## RhTa2W (space group #225)
r2SCAN results
volume: 16.3 A^3/atom

## TaAu (space group Cmme)
HSE06 results
speed of sound (shear waves, polycrystal): 1.458 km s⁻¹
Debye temperature Θ_D from the average sound velocity: 189.0 K

## CV2 (space group #164), ε_[0001] = +1%, uniaxial
SCAN results
volume: 10.8 A^3/atom
measured: unstrained CV2 (Pbcn): volume 10.99 Å³/atom (diffraction)

## B4Nb2V (space group #71)
HSEsol results
near-Fermi-level density of states (DOS, window half-width ≈ 0.2 eV): 0.276 states/eV per atom

## ThSi2-type Si2Y
MS0 results
volume: 19.1 A^3/atom
measured: Si2Y (P6/mmm): volume 17.53 Å³/atom (diffraction)

## F3RbTa (space group #221), -0.75% (001) biaxial strain
HSE06 results
volume: 16.0 A^3/atom

## AgInSnTe4 (space group #82)
MACE-MPA-0+D3(BJ) (machine-learned potential) results
Voigt–Reuss–Hill shear modulus: 11.49 GPa
VRH-averaged elastic modulus E: 30.48 GPa
C11: 35.45 GPa
C12: 25.37 GPa
C13: 25.42 GPa
C33: 39.45 GPa

## AuCa2Pd (space group #225)
MS2 results
near-Fermi-level density of states (DOS, window half-width ≈ 0.2 eV): 0.447 states/eV per atom
avg. Fermi velocity v_F: 7.176 10⁵ m/s

## Cd2S4SeZn3 (space group #160)
Stillinger-Weber (force field) results
lowest optical-branch frequency at the BZ center (negative for an imaginary mode): 49.97 cm-1

## LaInGe (space group C2/m)
HSE03 results
calculated E_g: 0.00 eV

## Cs2PdSe2 (space group #71)
SCAN results
calculated lowest direct band-gap energy E_dir: 1.573 eV

## Nb4Ta (space group #87)
HSE06 results
calculated E_g: 0.00 eV